First-principles data

With DFT (r2SCAN), we obtain for AgC₃N₃Pt in Cc a volume of 22.2 Å³ per atom. Calculations on Mg2Cu2GeSi in P4mm with DFT (r2SCAN) yield a volume of 16.0 Å³ per atom. Calculations on KCo2As2 in I4/mmm with DFT (r2SCAN) yield a volume of 19.1 Å³ per atom. In the lab, TaV2 (Fd-3m) shows a volume of 15.29 Å³/atom (diffraction). Calculations on C15 TaV₂ with DFT (r2SCAN) yield a volume of 14.9 Å³ per atom. Calculations on CuHgSe₂ in P-4m2 with DFT (r2SCAN) yield a volume of 24.3 Å³ per atom. When IrMo (Pmma) is measured, the volume is 14.64 Å³/atom (diffraction). With DFT (r2SCAN), we obtain for B19 IrMo a volume of 14.7 Å³ per atom. Calculations on F₉GaSc₂ in P-3m1 with DFT (r2SCAN) yield a volume of 15.3 Å³ per atom. Calculations on HfIrOsSc in F-43m with DFT (r2SCAN) yield a volume of 16.8 Å³ per atom. Calculations on CuP₅Sn₃Zn in P2₁ with r2SCAN+rVV10 yield a volume of 22.4 Å³ per atom. With DFT (r2SCAN), we obtain for B₂Li₃O₆Y in P2₁/c a volume of 10.4 Å³ per atom. Experimentally, AgBr (Fm-3m) has a volume of 24.04 Å³/atom (diffraction). With vdW-DF-cx, we obtain for AgBr in P4/nmm a volume of 23.6 Å³ per atom. Calculations on Li₂PPd in R3m with DFT (r2SCAN) yield a volume of 14.8 Å³ per atom.